DFT results

Calculations on RbFeCl3 (P63/mmc) with r²SCAN yield a lattice constant a of 7.113 Å, a lattice constant c of 5.882 Å, a density of 3.191 g/cm³, a mean distance to the nearest neighbour of 2.692 Å and a shortest distance between two atoms of 2.475 Å. In the lab, RbFeCl3 (P63/mmc) shows a = 6.99, c = 5.95 Å (4.2 K, neutron powder diffraction).

With GGA-PBE, we obtain for neutral Mg_Si (site 2 of 2) in Mg4SnSi3N8 (No. 5) (32-site supercell) a net spin moment of the cell of 1.999 μB and a largest spin moment on one atom of 0.245 μB.

Calculations on the (110) surface of InAlAsSb (P2221) (4.4 Å film) with GGA-PBE yield an ionization energy of 5.15 eV.

Calculations on the (10-10) aluminum nitride surface (10.8 Å thick film) with HSE yield a theoretical smallest direct gap of 3.948 eV. Measurements on bulk AlN (P63mc) find a band gap of 6.28 eV.

With HSE06@PBE, we obtain for RuGeS (No. 31) a theoretical widest gap near the Fermi level of 1.292 eV and a theoretical gap between filled and empty levels of 1.292 eV.

With r²SCAN, we obtain for Ga2Al3Sb5 (Cm) a lattice constant a of 7.551 Å, a lattice constant b of 4.360 Å, a lattice constant c of 17.96 Å, a density of 4.702 g/cm³, a mean distance to the nearest neighbour of 2.666 Å and a β of the conventional cell of 98.05 °.

Calculations on Sn3CSi20 (P3m1) with r²SCAN (remark: doubtful: it includes the strain energy of another functional's geometry) yield a formation energy of 0.14 eV per atom.

With GGA-PBE, we obtain for neutral Te_Cd in hexagonal cadmium telluride (36-site supercell) a mean outward shift of the defect site's first shell of neighbours of 0.190 Å and a largest shift of a host atom of 0.279 Å.

With PW91, we obtain for neutral V_Ge (next to 4 Pb) in SnPb2CGe2 (No. 156) (24-site supercell) a density of states within about 0.4 eV of the Fermi level of 0.387 states/eV per atom.

Calculations on the (110) surface of rock-salt LiCl (Fm-3m) (14.6 Å film) with HSE06@PBE yield a theoretical smallest direct gap of 6.432 eV. Measurements on bulk LiCl (NaCl structure, Fm-3m) find a band gap of 9.4 eV.

With PBE0@PBE, we obtain for a sheet of AlIn3Se4 (No. 1) (2-layer) (remark: doubtful) an ionization energy of 6.11 eV.

With GGA-PBEsol, we obtain for Si3GeO8 (No. 156) (remark: doubtful: the cell and its end members may not have kept one structure) an energy of mixing from SiO2 and GeO2 in the P63/mmc structure of 11.21 meV/atom.

Calculations on neutral Te_Sc in Sc2Ge2Te5 (No. 164) (36-atom host supercell, chemical potentials taken from the elemental phases) with rev-vdW-DF2 yield a formation energy of 3.14 eV.

With BLYP, we obtain for the (001) surface of Ni3Al4 (C2/m) (4.5 Å film) (remark: doubtful: it includes the strain energy of another functional's geometry) a surface energy of 1.08 J/m².

Calculations on Sn substituting for Ta (site 2 of 2) in Ta2Nb4C3 (Cm) (1 in 6) with PET-OMat-S (machine-learned potential) yield a substitution energy of 2.93 eV.

With GGA-PBE, we obtain for the (110) chalcopyrite copper gallium diselenide surface (No. 122) (4.0 Å thick film) a mean distance to the nearest neighbour of 2.366 Å, a distance between the film's outermost nuclei of 2.831 Å and a shortest distance between two atoms of 2.347 Å.

With GGA-PBE, we obtain for the (11-20) Ga3Al2P5 surface (No. 160) (3.9 Å thick film) a mean distance to the nearest neighbour of 2.304 Å, a distance between the film's outermost nuclei of 2.342 Å and a shortest distance between two atoms of 2.302 Å.

Calculations on the (0001) surface of beta-Si3N4 (P63/m) (5.8 Å film) with GGA-PBEsol yield an ionization energy of 6.23 eV.

Calculations on Ru2GeSi (P21) with PET-OMAD-S (machine-learned potential) yield a formation energy of -0.51 eV per atom.

With GGA-PBE, we obtain for the (101) surface of CuAl2-type Ta2Ni (I4/mcm) (7.5 Å film) a density of states within about 0.2 eV of the Fermi level of 1.107 states/eV per atom.

Calculations on the (11-20) surface of Cu2GaAl2 (P3m1) (4.1 Å film) with rev-vdW-DF2 (remark: doubtful: it includes the strain energy of another functional's geometry) yield a surface energy of 0.99 J/m².

Calculations on the (11-20) surface of InGaAsSb (R3m) (6.6 Å film) with DFT-LDA yield an electron affinity of 4.69 eV.

With HSE, we obtain for the (110) surface of titanium dioxide(B) (10.6 Å thick film) a theoretical band gap of 4.43 eV. When TiO2 (TiO2 (B), C2/m) is measured, the band gap is 3.0 eV (n-type).

Calculations on GeBi2Te4 (No. 166) with r2SCAN+rVV10 yield a formation energy of -0.20 eV per atom. In the lab, GeBi2Te4 (R-3m) shows a formation enthalpy of -149.8 kJ/mol (powder, 298 K, EMF of concentration cells).